Formula & Symmetry & Case & Functional & Remark & Result & experiment \\
\hline
trigonal ZrMo$_2$SiC$_4$ & P3m1, #156 & - & PET-OMAD-S (machine-learned potential) & - & compression modulus 194 GPa & - \\
orthorhombic MnFe$_2$Pd$_2$Ni$_7$ & Pmm2, #25 & +3% biaxial strain parallel to (001), zero out-of-plane strain & vdW-DF & - & DOS near E$_F$ (about ±0.4 eV) 0.835 states/eV per atom; spin polarization ratio near the Fermi energy -51.27 %; maximum atom-resolved spin moment 3.578 μ_B & - \\
Tl2MnSiS4 & I-42m & - & r²SCAN & - & formation energy per atom -0.8 eV atom⁻¹ & - \\
orthorhombic Pd$_3$Au$_4$ & Immm, #71 & - & GGA-PBEsol & - & formation energy per atom -0.1 eV atom⁻¹ & - \\
δ-Gd$_6$UO$_{12}$ & - & - & PBEsol+U+D3(BJ)-ATM & - & net magnetization 2.2 μ_B/atom & - \\
rhombohedral Si$_5$CSn$_4$ & R3m, #160 & -0.5% biaxial strain parallel to (11$\bar{2}$0) & GGA-PBEsol & - & volume per atom 23 A^3/atom & - \\
trigonal Pb$_3$Zn$_3$Se$_5$Te & P3m1, #156 & - & GGA-PBEsol & - & formation energy per atom -0.4 eV atom⁻¹ & - \\
cubic MgZr$_3$C & Pm$\bar{3}$m, #221 & - & r²SCAN & - & lattice parameter a 4.597 Å; theoretical density 5.300 g/cm3; mean nearest-neighbour distance 2.489 Å & - \\
monoclinic SnH$_2$F$_2$ & C2/c, #15 & - & LDA & - & calculated min. direct gap 4.997 eV & - \\
tetragonal yttrium oxyfluoride & - & - & PET-OMat-S (machine-learned potential) & - & volume per atom 14 A^3/atom & YOF (R-3m): volume 13.10 Å³/atom (diffraction) \\
monoclinic ordered AgInS$_{1.5}$Te$_{0.5}$ & C2, #5 & - & GGA-PBEsol & - & volume per atom 26 A^3/atom & - \\
rhombohedral NaIn$_4$I$_5$ & R$\bar{3}$m, #166 & - & HSE & - & volume per atom 42 A^3/atom & - \\
trigonal Fe$_3$Co$_4$Sn$_2$ & P$\bar{3}$m1, #164 & - & HSE & - & volume per atom 14 A^3/atom & - \\
monoclinic ordered Hf$_{0.5}$Zr$_{0.5}$Mo$_2$O$_8$ & C2/m, #12 & uniaxially strained by +3% along [100] & PET-OMAD-S (machine-learned potential) & - & volume per atom 17 A^3/atom & - \\
orthorhombic Cu$_5$In$_2$ & Cccm, #66 & constrained to the Ag$_5$In$_2$ lattice & GGA-PBEsol & doubtful: a control may not isolate what it is meant to, or may not be quite as described & DOS near E$_F$ (about ±0.4 eV) 0.364 states/eV per atom & - \\
tetragonal HfNbRuNi & P4mm, #99 & - & SevenNet-l3i5 (machine-learned potential) & - & formation energy per atom -0.4 eV atom⁻¹ & - \\